Benchmark for C8H3B2Br4MnO3 (P-1)

### Volume
| source | value | notes |
|---|---|---|
| r2SCAN+rVV10 | 16.52 Å³/atom | calculated |
| lab | 17.44 Å³/atom | 173 K, diffraction |